DFT results

PET-OMAD-S (machine-learned potential) predicts that Au2In2Te3S (space group C2) has a volume of 29.6 Å³ per atom.

MACE-MPA-0 (machine-learned potential) gives rhombohedral BiLaMg2O6 (space group R3) (R3 ordered phase, 50% dissimilar pairs) a volume of 13.3 Å³ per atom.

rev-vdW-DF2 predicts that orthorhombic TlOI (space group Pmmn) has a volume of 26.3 Å³ per atom.

DFT (r2SCAN) gives tetragonal InAlCu2Y (space group I4mm) (at 5 gigapascals) a volume of 17.9 Å³ per atom.

DFT (PBEsol) predicts that BaScAuSe3 (space group P21/m) has a volume of 24.7 Å³ per atom.

DFT (r2SCAN) gives tetragonal SnSiAs2 (space group I-42d) a volume of 24.3 Å³ per atom.

Measurements on In2BaO4 (P21/c) find a volume of 14.68 Å³/atom (diffraction). DFT (r2SCAN) predicts that monoclinic In2BaO4 (space group P2_1/m) has a volume of 15.8 Å³ per atom.

DFT (PBEsol) predicts that orthorhombic Ga2Ag2Se3S (space group Fmm2) has a volume of 20.1 Å³ per atom.